First-principles data

Formula & Symmetry & System & experiment & Method & Remark & Result \\
\hline
MgZn$_{5}$O$_{6}$ & P31m & -1% (10$\bar{1}$0) biaxial strain & - & PET-OMAD-S (machine-learned potential) & - & V/N 12 Å^3/atom \\
rhenium trioxide & P6$_{3}$22 & -1.5% (0001) biaxial strain & - & MACE-MPA-0 (machine-learned potential) & without LO-TO splitting & highest optical phonon frequency at Γ 822 cm⁻¹ \\
fluorite cadmium fluoride & Fm$\bar{3}$m & - & band gap 8.0 eV (cubic fluorite) & GW (G0W0 from PBE) & - & calculated bandgap energy 5.7 eV \\
Li$_{2}$HCl & P4/mbm & - & - & r2SCAN & - & hole effective mass m$_{h}$* harmonically averaged over directions 0.740 m₀ \\
titanium nitride & P6$_{3}$/mmc & - & TiN (Fm-3m): volume 9.49 Å³/atom (diffraction) & RPBE & - & V/N 10 Å^3/atom \\
PtPdGeSi & Pmn2$_{1}$ & uniaxial ε_[001] = +2%, ε$_{⊥}$ = 0 & - & PBE & - & mean NN distance 2.500 Å; smallest first-neighbour distance of silicon 2.447 Å; maximum distance from Si to its first-shell neighbors 2.636 Å \\
GdPt$_{2}$Si$_{2}$ & I4/mmm & - & - & r2SCAN+D3(BJ)-ATM & - & net spin moment 1.4 μB per atom \\
palladium & Fm$\bar{3}$m & - & - & PBEsol & doubtful & average DOS within approximately ±0.4 eV of the Fermi level 1.630 states/eV per atom \\
Ti$_{2}$TaAlRu$_{4}$ & P4/mmm & - & - & PBE & - & average DOS within approximately ±0.2 eV of the Fermi level 0.187 states/eV per atom \\
Zr$_{6}$FeTe$_{2}$ & P$\bar{6}$2m & - & - & vdW-DF-C09 & - & average DOS within approximately ±0.2 eV of the Fermi level 0.834 states/eV per atom \\
ordered PtGe$_{0.25}$Si$_{0.75}$ & R3m & - & - & PET-OMat-S (machine-learned potential) & without LO-TO splitting & highest optical phonon frequency at Γ 308 cm⁻¹ \\
Fe$_{2}$Co$_{3}$Ni$_{3}$ & P4mm & - & - & PBEsol & - & average DOS within approximately ±0.2 eV of the Fermi level 0.765 states/eV per atom; spin polarization near the Fermi level -59.24 %; largest local magnetic moment (spin contribution) 2.700 μ_B \\
ordered AlSe$_{0.75}$S$_{0.25}$ & P3m1 & +1.6% (0001) biaxial strain & - & PBE+D3(BJ) & - & hole effective mass m$_{h}$* harmonically averaged over directions 0.440 m₀; strain energy E$_{s}$ 3.950 meV/atom; average in-plane stress (σ$_{xx}$ + σ$_{yy}$)/2 (tensile > 0) 1.769 GPa \\
ordered InP$_{0.6}$As$_{0.4}$ & R3m & uniaxial [0001] strain of +1% & - & SevenNet-0 (machine-learned potential) & - & V/N 28 Å^3/atom \\
LaPdCdCu & F$\bar{4}$3m & - & - & PBE & - & average DOS within approximately ±0.2 eV of the Fermi level 0.539 states/eV per atom; average band velocity magnitude at E$_{F}$ 5.440 10⁵ m/s \\
Ti$_{2}$CN & R$\bar{3}$m & - & - & PBEsol & - & cell parameter a 3.006 Å; unit cell dimension c 29.46 Å; mass per unit volume 5.261 g/cm³; mean NN distance 2.114 Å; smallest first-neighbour distance of titanium 2.108 Å; maximum distance from Ti to its first-shell neighbors 2.144 Å \\
tungsten disulfide & Fd$\bar{3}$m & using the SnS$_{2}$ cell parameters & WS2 (P63/mmc): Young's modulus 302.4 GPa (monolayer) & PET-MAD-S 1.6 (machine-learned potential) & - & G$_{Hill}$ 10.94 GPa; E$_{Hill}$ 23.91 GPa; elastic constant C$_{11}$ 19.77 GPa; elastic constant C$_{12}$ 4.81 GPa; elastic constant C$_{44}$ 14.11 GPa; Hill-averaged Poisson ratio 0.093 \\
HfZr$_{2}$SnO$_{8}$ & I$\bar{4}$ & - & - & MACE-MPA-0+D3(BJ) (machine-learned potential) & - & softest optical mode frequency at q = 0 (negative if unstable) 19.43 cm⁻¹ \\
ordered Ge$_{1.5}$Si$_{1.5}$N$_{4}$ & Pm & - & - & HSE06 & - & calculated lowest direct bandgap 5.060 eV \\
La$_{2}$LuNbO$_{7}$ & Ama2 & - & - & MACE-MPA-0 (machine-learned potential) & - & G$_{Hill}$ 67.77 GPa; E$_{Hill}$ 169.4 GPa; Hill-averaged Poisson ratio 0.250; longitudinal wave velocity of the polycrystalline aggregate 5.456 km s⁻¹; shear sound speed (polycrystalline) 3.150 km s⁻¹; Debye temperature (elastic) 426.6 K \\
Sr$_{2}$SnZrO$_{6}$ & Amm2 & under 4 GPa pressure & - & PBE & - & maximum distance from Sr to its first-shell neighbors 2.939 Å; relative volume variation -2.545 % \\
InGaS2 & I222 & - & - & r2SCAN & - & hole effective mass m$_{h}$* harmonically averaged over directions 0.533 m₀ \\
ordered AlP$_{0.5}$As$_{0.5}$ & R3m & - & - & PBE & - & static ε$_{r}$ 11 \\
Ba$_{3}$Al$_{2}$Si$_{2}$ & Immm & +1% (001) biaxial strain & unstrained Ba3Al2Si2 (Immm): volume 29.86 Å³/atom (diffraction) & PET-OMAD-S (machine-learned potential) & - & V/N 31 Å^3/atom \\